Calculated properties

HSE06 predicts that ordered Cd0.5Zn0.5Se(100) surface in Pmn21, No. 31 (8.2 Å film) has a calculated smallest direct gap of 2.714 eV. Measurements on bulk Cd0.5Zn0.5Se (alloy, F-43m) find a band gap of 2.1 eV (experimental value quoted from Adachi's 2009 compilation). LDA gives ISi2Te2 in P-1, No. 2 a hole mass (harmonic mean over directions) of 0.517 m_e.